Computed values

- B2NP (space group Cm), +1.5% uniaxial strain along [010], other dimensions held: DFT-LDA computed E_g 0.0 eV
- Zr2CN (space group P-3m1): r2SCAN meta-GGA computed E_g 0.0 eV
- cubic BAs (space group F-43m): HSEsol computed E_g 1.8 eV; vs measured: band gap 1.82 eV (zincblende)
- rock-salt CsBr: LAK computed E_g 4.8 eV; vs measured: CsBr (CsCl type, Pm-3m): band gap 7.3 eV (mostly low-temperature values)
- CsLiF2 (space group P4/mmm): HSE06@PBE computed E_g 5.7 eV
- cubic SrCl2, pressurized to 0.5 GPa: PBE0@PBE computed E_g 7.5 eV; vs measured: SrCl2 (Fm-3m) at ambient pressure: band gap 7.5 eV
- K2PdBr4 (space group P4/mmm), +3% strain along [001], no Poisson relaxation: r2SCAN meta-GGA computed E_g 1.5 eV; vs measured: unstrained K2PdBr4 (P4/mmm): optical gap 1.82 eV (single crystal, 8 K, optical absorption)
- NaPCO (space group R3m): DFT-LDA computed E_g 2.1 eV
- chalcopyrite ZnGeP2 (space group I-42d): revTPSS computed E_g 1.2 eV; vs measured: band gap 2.0 eV (single crystal, absorption edge and electroreflectance)
- α-Ti, pressurized to 10 GPa: DFT-LDA computed E_g 0.0 eV; vs measured: Ti (P63/mmc) at ambient pressure: band gap 0 eV (a metal, no gap)
- antifluorite Li2S (space group Fm-3m), +3% biaxial strain in the (110) plane: GW (G₀W₀@PBE) computed E_g 4.9 eV
- alpha-Sr: HSE06 hybrid DFT computed E_g 0.0 eV; vs measured: band gap 0 eV (fcc, a metal, no gap)